DFT results

| formula | space group | method | volume per atom [Å³/atom] | experiment |
|---|---|---|---|---|
| rhombohedral MoScC2 | R-3m, #166 | DFT-PBEsol | 11 | - |
| Ca2Sb2O7 | Imma | DFT-HSE06 | 13 | Ca2Sb2O7 (Fd-3m): volume = 12.27 Å³/atom (diffraction) |
| orthorhombic VTi3B6 | Amm2, #38 | DFT-r2SCAN | 9 | - |
| trigonal MoLu2O6 | P321, #150 | r2SCAN+U | 13 | - |
| rhombohedral ThBeN2 | R-3m, #166 | r2SCAN+rVV10 | 16 | - |
| SiP | P-3m1 | DFT-r2SCAN | 22 | SiP (Cmc21): volume = 20.64 Å³/atom (293 K, diffraction) |
| Tl2Ni2(SO4)3 | P213 | r2SCAN+U | 13 | - |
| rhombohedral Al5BeC2N3 | R3m, #160 | r2SCAN+rVV10 | 10 | - |